Calculated properties

DFT-PBE gives Na7InO4 [Cmmm] (remark: doubtful) a DOS near E_F (about ±0.4 eV) of 0.277 states/eV per atom.

MS2 predicts that ordered NbWS3.5Se0.5 [P3m1] has a DOS near E_F (about ±0.4 eV) of 0.348 states/eV per atom.

optB88-vdW predicts that Ca2FeSbO6 [P21/m] (remark: not the ground state; doubtful) has a DOS near E_F (about ±0.4 eV) of 0.196 states/eV per atom and a spin polarization P close to the Fermi level of -47.82 %.

DFT-PBE predicts that BiTaSb2O10 [Pm] (remark: doubtful) has a DOS near E_F (about ±0.4 eV) of 0.189 states/eV per atom.

DFT-PBE gives spinel Cr2CuSe4 a DOS near E_F (about ±0.4 eV) of 0.362 states/eV per atom, a spin polarization P close to the Fermi level of 63.82 % and a max. atomic spin moment m_s of 2.840 Bohr magnetons. As measured, it has an ordered moment of 2.81 μB (for Cr, neutron diffraction).

DFT-r2SCAN predicts that ordered W0.5Mo0.5Se0.25Te1.75 [Pm] (biaxially strained by -1% in the (001) plane) has a DOS near E_F (about ±0.4 eV) of 0.259 states/eV per atom.

DFT-r2SCAN gives WMo7N8 [Cm] (+1.5% biaxial strain in the (010) plane) a DOS near E_F (about ±0.4 eV) of 0.375 states/eV per atom, an energy relative to the unstrained structure of 10.55 meV atom⁻¹ and a mean in-plane stress (negative in compression) of 11.01 GPa.

DFT (LDA) predicts that Nb4S3Se3Te2 [P3m1] has a DOS near E_F (about ±0.4 eV) of 0.788 states/eV per atom.